When MgSiP₂ (Pna2₁, orthorhombic) is calculated with DFT-LDA, the volume is 20.5 Å³ per atom. When MgSiP2 (I-42d) is measured, the volume is 20.65 Å³/atom (diffraction).
When the zirconium niobium oxide Zr₂NbO₆ (P-3m1, trigonal) ((0001) plane strained biaxially by +2%) is calculated with PET-OMAD-S (machine-learned potential), the volume is 10.7 Å³ per atom.
When h-WO₃ (P6/mmm, hexagonal) (under 6 GPa pressure) is calculated with MACE-MPA-0 (machine-learned potential), the volume is 15.2 Å³ per atom. Measurements on WO3 (P6/mmm) at ambient pressure find a volume of 14.99 Å³/atom (diffraction).
When NdLiOS (P4/nmm, tetragonal) is calculated with CHGNet 0.3.0 (machine-learned potential), the volume is 16.9 Å³ per atom.
We ran PET-OMAD-S (machine-learned potential) on Ga₅P₂As₂Sb (R3m, rhombohedral) ((0001) plane strained biaxially by -3%) and found that its volume is 21.7 Å³ per atom.
When the indium gallium selenide In₃GaSe₄ (I-42m, tetragonal) (+1.5% uniaxial deformation along [001]) is calculated with PET-OMAD-S (machine-learned potential), the volume is 25.7 Å³ per atom.
When thiospinel FeCr₂S₄ (under 10 GPa pressure) is calculated with PET-OMat-S (machine-learned potential), the volume is 15.4 Å³ per atom. In experiments on FeCr2S4 (Fd-3m) at ambient pressure, the volume is 17.83 Å³/atom (diffraction).
When the zirconium palladium silicide ZrPdSi₄ (Amm2, orthorhombic) is calculated with PET-OMat-S (machine-learned potential), the volume is 15.6 Å³ per atom.
When the vanadium tungsten nitride VWN₂ (Imm2, orthorhombic) ((010) plane strained biaxially by +2%) is calculated with GGA-PBEsol, the volume is 9.6 Å³ per atom.
When W (Im-3m) is calculated with EAM (force field), the volume is 15.9 Å³ per atom. Experiment gives it a volume of 15.85 Å³/atom (diffraction).
We ran GGA-PBE on the scandium indium nitride Sc₆InN₇ (Immm, orthorhombic) and found that its volume is 11.8 Å³ per atom.
When MgW (Cmmm) (-0.75% biaxial strain in the (001) plane) is calculated with SCAN, the volume is 16.2 Å³ per atom. In the lab, unstrained MgW (P2/c) shows a volume of 32.58 Å³/atom (diffraction).
We ran MACE-MPA-0 (machine-learned potential) on SnSi₂O₆ (C222, orthorhombic) (under 4 GPa pressure) and found that its volume is 15.8 Å³ per atom.
When PrMnSn₄ intermetallic (P2/m, monoclinic) is calculated with GGA-PBE, the volume is 25.8 Å³ per atom.
When the tungsten molybdenum oxide WMoO₆ (P4/n, tetragonal) (-1% uniaxial deformation along [100]) is calculated with GGA-PBEsol, the volume is 13.4 Å³ per atom.
We ran GGA-PBE on Cu2NiSn (Fm-3m) and found that its volume is 14.1 Å³ per atom. Experiment gives Cu2NiSn (Fm-3m) a volume of 13.26 Å³/atom (diffraction).
We ran GGA-PBE on Ca2BiNbO6 (P4/mmm) and found that its volume is 15.2 Å³ per atom.
We ran r²SCAN on SiGe (P2₁/m, monoclinic) and found that its volume is 21.5 Å³ per atom.
When VCuBr₂F (P2/m, monoclinic) (under 10 GPa pressure) is calculated with r²SCAN, the volume is 17.6 Å³ per atom.
When the aluminum oxide Al₂O₃ (R3m, rhombohedral) ((0001) plane strained biaxially by -2%) is calculated with GGA-PBE, the volume is 9.1 Å³ per atom. Experiment gives unstrained Al2O3 (R-3c) a volume of 8.48 Å³/atom (diffraction).
We ran r²SCAN on Ga2NP (P-4m2) and found that its volume is 15.5 Å³ per atom.
When cubic perovskite CaNbO₃ is calculated with WC, the volume is 12.7 Å³ per atom.
We ran PBE+D3(BJ) on HfZrSe₂Te₂ (Pm, monoclinic) (-2.4% uniaxial deformation along [001]) and found that its volume is 26.1 Å³ per atom.
When LiMgAgSn (F-43m) is calculated with WC, the volume is 18.5 Å³ per atom.
When ZnIn2SnO6 (P-6m2) (at 3 GPa) is calculated with r2SCAN+D3(BJ)-ATM, the volume is 12.4 Å³ per atom.
We ran GFN1-xTB (tight binding) on 2H-NbS₂ (P6₃/mmc, hexagonal) (under 2 GPa pressure) and found that its volume is 15.8 Å³ per atom.
When the scandium gallium oxide ScGaO₃ (P6₃/mmc, hexagonal) is calculated with GGA-PBE, the volume is 11.4 Å³ per atom.
When CaCuOS (Pmmm, orthorhombic) is calculated with DFT-LDA, the volume is 15.4 Å³ per atom.
When CoNiGeSi (P2₁/m, monoclinic) is calculated with GGA-PBEsol, the volume is 12.3 Å³ per atom.
When the aluminum indium antimonide AlInSb₂ (Ima2, orthorhombic) is calculated with PBE+D3, the volume is 32.8 Å³ per atom.
We ran MACE-MPA-0 (machine-learned potential) on SnSiO₄ (C2, monoclinic) ((010) plane strained biaxially by +1%) and found that its volume is 19.0 Å³ per atom.
When InGaSeTe (R3m, rhombohedral) is calculated with PBEsol+D3(BJ), the volume is 27.3 Å³ per atom.